Simulation summary

Task: estimate the MACE-MPA-0 (machine-learned potential) result for NbWSi₄ [P2₁/m, #11] (biaxially strained by -1.2% in the (001) plane).
Answer: volume 13.7 Å³ per atom

Task: estimate the r2SCAN+rVV10 result for SnMoS₄ [P6̄m2, #187] (biaxially strained by +1.2% in the (0001) plane).
Answer: volume 20.5 Å³ per atom

Q: What does rigid-ion Morse (force field) give for Ba₂SnTiO₆ [P4/mmm, #123] (biaxially strained by -1% in the (001) plane)?
A: The volume is 13.3 Å³ per atom.

Q: What does CHGNet 0.3.0 (machine-learned potential) give for FeNiB₂ [Pmn2₁, #31] (uniaxially strained by -0.75% along [100])?
A: The volume is 8.0 Å³ per atom.

Q: What does PET-MAD-S 1.6 (machine-learned potential) give for ordered Si₀.₅Ge₀.₅ [Amm2, #38] (biaxially strained by -1.2% in the (100) plane)?
A: The volume is 21.0 Å³ per atom.

Q: What does PET-OMat-S (machine-learned potential) give for La2FeAlO6 [P4/mmm] (at 3 GPa)?
A: The volume is 11.1 Å³ per atom.

Task: estimate the SevenNet-0 (machine-learned potential) result for Au₂PdSn [Fm3̄m, #225].
Answer: volume 18.9 Å³ per atom

Task: estimate the DFT-LDA result for Mo4RuCo [R-3m] (at 3 GPa).
Answer: volume 15.5 Å³ per atom

Task: estimate the GGA-PBE result for GaSc3N4 [P-6m2].
Answer: volume 13.1 Å³ per atom

Q: What does GGA-PBE give for K₂TiWO₆ [R3m, #160]?
A: The volume is 12.7 Å³ per atom.

Task: estimate the SevenNet-l3i5 (machine-learned potential) result for PtPd₂ [P3̄m1, #164].
Answer: volume 15.5 Å³ per atom

Task: estimate the PET-OMAD-S (machine-learned potential) result for wurtzite InSb [P63mc] (+0.75% uniaxial strain along [1-100]).
Answer: volume 34.7 Å³ per atom
In the lab, unstrained InSb (F-43m) shows a volume of 34.12 Å³/atom (diffraction).

Task: estimate the PBE+D3 result for hcp magnesium.
Answer: volume 22.1 Å³ per atom
In the lab, it shows a volume of 23.79 Å³/atom (diffraction).

Q: What does PBE+U give for Li₃Cr₃SiO₈ [P2, #3]?
A: The volume is 9.5 Å³ per atom.

Q: What does rigid-ion Morse (force field) give for ordered Ba₀.₅Sr₀.₅TiO₃ [P4/mmm, #123] (biaxially strained by -1.5% in the (001) plane)?
A: The volume is 12.3 Å³ per atom.

Task: estimate the PBE+D3(BJ) result for rutile titanium dioxide.
Answer: volume 10.5 Å³ per atom
In the lab, it shows a volume of 10.39 Å³/atom (300 K, diffraction).

Task: estimate the GGA-PBE result for Tl2Ga2SeTe3 [Cmmm].
Answer: volume 31.3 Å³ per atom

Q: What does MACE-MPA-0 (machine-learned potential) give for MgCl2 [I-42d]?
A: The volume is 33.5 Å³ per atom.
Experimentally, MgCl2 (P-3m1) has a volume of 22.68 Å³/atom (diffraction).

Q: What does PET-OMat-S (machine-learned potential) give for CeVO3 [Pm-3m]?
A: The volume is 12.2 Å³ per atom.
Experimentally, it has a volume of 11.86 Å³/atom (diffraction).

Task: estimate the GGA-PBEsol result for Zn2InAlO5 [P63/mmc] (+1% biaxial strain in the (0001) plane).
Answer: volume 11.5 Å³ per atom

Q: What does GFN1-xTB (tight binding) give for Ge3SiC2 [P3m1] (at 2 GPa)?
A: The volume is 15.8 Å³ per atom.

Task: estimate the r²SCAN result for Tl₂ZnHfS₄ [C2/m, #12].
Answer: volume 23.1 Å³ per atom

Task: estimate the PET-MAD-S 1.6 (machine-learned potential) result for Ta₄InTe₄Se₄ [F4̄3m, #216].
Answer: volume 26.7 Å³ per atom

Task: estimate the rev-vdW-DF2 result for WVSe₂Te₂ [P6̄m2, #187] (FM spin arrangement).
Answer: volume 22.5 Å³ per atom

Task: estimate the GGA-PBEsol result for AlGe₂TaO₆ [P4/mmm, #123].
Answer: volume 11.4 Å³ per atom

Q: What does GGA-PBEsol give for Ga₄NPSb₂ [R3m, #160]?
A: The volume is 21.8 Å³ per atom.

Q: What does GGA-PBEsol give for Ag₂HgSiTe₄ [I4̄2m, #121]?
A: The volume is 30.6 Å³ per atom.

Q: What does MACE-MPA-0+D3(BJ) (machine-learned potential) give for Zr₃Si₃N₈ [R3, #146] (uniaxially strained by -0.5% along [0001])?
A: The volume is 11.5 Å³ per atom.

Q: What does Stillinger-Weber (force field) give for Cd₅HgS₃Te₃ [P3m1, #156] (biaxially strained by -1% in the (112̄0) plane)?
A: The volume is 28.8 Å³ per atom.

Task: estimate the SevenNet-l3i5+D3(BJ) (machine-learned potential) result for HfGeSi2O8 [Imm2].
Answer: volume 9.5 Å³ per atom

Q: What does DFT-LDA give for LuScAlN₃ [Imm2, #44]?
A: The volume is 10.8 Å³ per atom.

Q: What does GFN1-xTB (tight binding) give for PdNi₃Si₄ [Pm, #6] (uniaxially strained by -2% along [001]) (remark: doubtful: it relaxed to a cell whose proportions differ from the given one's by over 8%)?
A: The volume is 14.3 Å³ per atom.